First-principles data

* tetragonal In7 Mg1 Sr2 (space group P-4m2): r2SCAN calculated electronic band gap 0.00 eV
* MnIrGe2 (space group Pmmn): r2SCAN calculated electronic band gap 0.00 eV
* tetragonal Al2 Sc1 Ta1 (space group P4/mmm): r2SCAN calculated electronic band gap 0.00 eV
* orthorhombic As1 Mn1 Na1 O4 (space group Pnma): r2SCAN+U calculated electronic band gap 2.57 eV
* orthorhombic Li3 Na1 Si6 (space group Pnma): r2SCAN calculated electronic band gap 0.27 eV
* VSbSe3 (space group Pnma): HSE06 calculated electronic band gap 0.79 eV
* triclinic C2 I1 Sr2 (space group P-1): r2SCAN+rVV10 calculated electronic band gap 0.00 eV
* orthorhombic Al1 S5 Sr2 Y1 (space group Cmc21): r2SCAN calculated electronic band gap 2.57 eV
* orthorhombic Mg1 Mn1 Sn1 (space group Pnma): HSE06 calculated electronic band gap 0.00 eV
* monoclinic Cd4 Ge1 Se6 (space group Cc): HSE06 calculated electronic band gap 1.66 eV [lab value: band gap 1.77 eV (single crystal, direct, photocurrent quantum yield spectra)]
* rhombohedral Np1 O12 Tl2 W3 (space group R-3m): r2SCAN calculated electronic band gap 0.71 eV
* orthorhombic Li1 Pm2 S4 Tl1 (space group Cmcm): r2SCAN+rVV10 (remark: 4f levels left out) calculated electronic band gap 1.74 eV
* rhombohedral Ge1 Se2 Zn1 (space group R3m): HSE06 calculated electronic band gap 1.61 eV
* orthorhombic Cu1 Pa1 S3 (space group Cmcm): HSE06 calculated electronic band gap 0.90 eV
* orthorhombic Cs1 Ho3 Te5 (space group Pnma): HSE06 (remark: 4f levels left out) calculated electronic band gap 1.36 eV
* monoclinic Br3 Cl1 Cu2 (space group C2/m): r2SCAN+rVV10 calculated electronic band gap 0.24 eV
* orthorhombic Cs2 S5 (space group P212121): HSE06 calculated electronic band gap 2.71 eV
* monoclinic Bi3 Sr1 (space group C2/m): r2SCAN+rVV10 calculated electronic band gap 0.00 eV [lab value: Bi3 Sr1 (L1_2, Pm-3m): band gap 0 eV (a metal, no gap)]
* monoclinic Ni2 O8 Te3 (space group C2/c): HSE06 calculated electronic band gap 4.37 eV
* tetragonal Ba1 Ca6 Sr2 (space group P42/mnm): r2SCAN calculated electronic band gap 0.00 eV
* BeCdSn2P4 (space group I-4): GW (G0W0 from r2SCAN) calculated electronic band gap 1.65 eV
* trigonal Nb1 S1 Se1 (space group P-3m1): r2SCAN+rVV10 calculated electronic band gap 0.00 eV
* triclinic C8H10O4 (space group P-1): HSE06 calculated electronic band gap 3.41 eV
* orthorhombic Ag1 Br2 Cs2 F2 (space group Cmce): HSE06 calculated electronic band gap 1.83 eV
* monoclinic Ag3 Ca2 Pd1 (space group Cm): r2SCAN calculated electronic band gap 0.00 eV
* orthorhombic S2 Sb2 Se1 (space group Pnma): HSE06 calculated electronic band gap 0.73 eV [lab value: S2 Sb2 Se1 (alloy, Pnma): band gap 1.42 eV (film, optical transmission)]
* orthorhombic Ba1 Ce1 Li1 S3 (space group Cmcm): HSE06 calculated electronic band gap 2.46 eV
* BaSrO2 (space group R-3m): HSE06 calculated electronic band gap 4.00 eV
* CsK2Ag3P2 (space group R-3m): HSE06 calculated electronic band gap 1.61 eV
* monoclinic O10 Te2 W1 Y2 (space group C2/c): HSE06 calculated electronic band gap 4.56 eV
* Ag2BrF2 (space group Immm): r2SCAN calculated electronic band gap 0.00 eV
* orthorhombic Ca1 Cl4 Li1 Na1 (space group Imma): r2SCAN+rVV10 calculated electronic band gap 6.04 eV